First-principles data

When CsIO3 (R3m) is measured, the band gap is 4.2 eV (powder). According to vdW-DF-cx, CsIO3 (R3m) has a calculated direct band gap of 2.78 eV.

Experiment gives SrSeO4 (P21/c) a volume of 14.52 Å³/atom (diffraction). According to HSE06, monazite-type SrSeO4 has a volume of 14.8 A^3/atom.

At the BLYP level, hexagonal Mn3Ge (P63/mmc) shows a volume of 12.8 A^3/atom.

Experimentally, FeCr2S4 (Fd-3m) has a = 9.998 Å (diffraction). At the MS2 level, spinel FeCr2S4 (Fd-3m) shows a lattice parameter a of 9.980 Å.

As measured, CrF2 (P21/c) has a formation enthalpy of -778 kJ/mol, or -2.69 eV/atom (298 K). At the r2SCANh level, CrF2 (P21/c) shows a formation energy per atom of -2.87 eV/atom.

As measured, BaCu2GeS4 (P3121) has a band gap of 2.47 eV (powder). According to AM05, BaCu2GeS4 (P3121, #152) has a calculated direct band gap of 1.11 eV.

Measurements on TiCoSn (F-43m) find a = 5.997 Å (diffraction). At the vdW-DF3-opt2 level, half-Heusler TiCoSn shows a lattice parameter a of 5.903 Å.

According to revPBE, KEuPSe4 (P21/m, #11) has a m_spin(Eu) of 6.82 Bohr magnetons.

Experiment gives Ba5In4Te4S7 (Imm2) a band gap of 2.13 eV (optical absorption edge). According to CAM-B3LYP, Ba5In4Te4S7 (Imm2) (on the r2SCAN+rVV10 structure) has a calculated band-gap energy of 4.59 eV.

Experimentally, BaTiO3 (P4mm) has a formation enthalpy of -1659.8 kJ/mol (298 K). At the MS2 level, tetragonal perovskite BaTiO3 shows a formation energy per atom of -3.26 eV/atom.

In experiments on CuSO4·5H2O (P-1), the formation enthalpy is -2280 kJ/mol for CuSO4(H2O)5, or -1.125 eV/atom (triclinic). At the vdW-DF-cx level, blue vitriol (CuSO4·5H2O) shows a formation energy per atom of -1.05 eV/atom.

As measured, Sn2S3 (Pnma) has a = 8.878, b = 3.751, c = 14.02 Å (diffraction, on the paper's own axes). At the AM05 level, ottemannite Sn2S3 (Pnma) shows a lattice parameter a of 9.038 Å, a cell length b of 3.755 Å and a lattice parameter c of 14.110 Å.

In experiments on KBr (Fm-3m), the zone-centre LO phonon is 163 cm⁻¹ (rock-salt, neutron scattering). According to HSE06+D3, rock-salt KBr has a maximum Gamma-point phonon wavenumber with the LO-TO correction of 172 cm-1 and a LO(Γ) frequency of 172 cm-1.

Measurements on KZnF3 (Pm-3m) find a static permittivity of 8.85. According to HSE06, perovskite KZnF3 (Pm-3m, #221) has a total (electronic + ionic) dielectric constant of 9.3.

As measured, Pd2Si (P-62m) has a formation enthalpy of -240 kJ/mol (298 K). According to PBEsol, Fe2P-type Pd2Si has a formation energy per atom of -0.77 eV/atom.

Measurements on Sc2O3 (Ia-3) find a bulk modulus of 154 GPa. According to revPBE+D3, cubic Sc2O3 (Ia-3, #206) has a K0 of 172 GPa.

Experiment gives Na2ZnGe2Se6 (I4/mcm) a = 7.757, c = 18.734 Å (293 K, diffraction). According to r2SCAN+rVV10, Na2ZnGe2Se6 (I4/mcm, #140) has a lattice parameter a of 7.745 Å and a lattice parameter c of 18.720 Å.

According to PBE, LuNiSi3 (Cmmm, #65) has a volume of 15.9 A^3/atom.

Experimentally, Mn3B4 (Immm) has an ordered moment of 0.44 μB (orthorhombic, for Mn, 4.2 K, Mn II site). At the optB86b-vdW level, Mn3B4 (Immm, #71) shows a m_spin(Mn) of 1.64 Bohr magnetons.

Experimentally, Y3Ga5O12 (Ia-3d) has a C44 of 95.5 GPa (garnet, single crystal, 300 K). According to PBE, yttrium gallium garnet (Y3Ga5O12) has a C33 of 251 GPa, a C44 of 84.8 GPa and a C66 of 84.8 GPa.

In the lab, Fe4O5 (Cmcm) shows a volume of 9.94 Å³/atom (diffraction). According to LDA, Fe4O5 (Cmcm, #63) has a volume of 8.7 A^3/atom.

Experimentally, GaV4Se8 (F-43m) has a = 10.135 Å (diffraction). At the PBE level, lacunar spinel GaV4Se8 (F-43m, #216) shows a lattice parameter a of 10.240 Å.

When NaF (Fm-3m) is measured, the C44 is 28.99 GPa (4.2 K). According to OFR2, rock-salt NaF has a C33 of 119 GPa, a C44 of 28.8 GPa and a C66 of 28.8 GPa.

According to HSE06, CsCl-type LaAg (Pm-3m, #221) has a formation energy per atom of -0.28 eV/atom.

Measurements on Ti (P63/mmc) find a = 2.95, c = 4.684 Å (hcp, 298 K, average of several determinations). According to r2SCAN0, alpha-Ti has a lattice parameter a of 2.925 Å and a lattice parameter c of 4.630 Å.

Experiment gives AgBiP2S6 (P-1) a band gap of 1.7 eV (powder, 295 K, diffuse reflectance). According to DD-RSH-CAM with spin-orbit coupling, AgBiP2S6 (P-1) (on the r2SCAN+rVV10 structure) has a calculated band-gap energy of 1.88 eV.

According to PBEsol, Tl3AsSe3 (R3m, #160) has a K0 of 24 GPa.

At the HSE06 level, SrFe2As2 (I4/mmm, #139) (remark: in its own antiferromagnetic order) shows a net magnetization of 0.00 μB/atom.

At the evGW0 level, TlInP2Se6 (P-1, #2) (geometry from r2SCAN plus rVV10 nonlocal correlation) shows a calculated band-gap energy of 2.59 eV.

When Nb4AlC3 (P63/mmc) is measured, a = 3.123, c = 24.109 Å (413 MAX phase). At the rev-vdW-DF2 level, Nb4AlC3 (P63/mmc, #194) shows a lattice parameter a of 3.138 Å and a lattice parameter c of 24.241 Å.

In experiments on Cs2Ba3(P2O7)2 (P212121), a = 9.017, b = 9.606, c = 18.689 Å (296 K, diffraction, on the paper's own axes). According to MS2, Cs2Ba3(P2O7)2 (P212121, #19) has a lattice parameter a of 8.972 Å, a cell length b of 9.702 Å and a lattice parameter c of 18.792 Å.

As measured, Dy (P63/mmc) has a longitudinal speed of sound of 2960 m/s (hcp, 293 K), a transverse speed of sound of 1.78 km/s and a Debye temperature of 183 K (compiled low-temperature limit). At the PBE+D3 level, hcp Dy (P63/mmc) shows a longitudinal sound speed cl of 2.93 km s⁻¹, a vT of 1.72 km s⁻¹ and a Debye temp. of 182 K.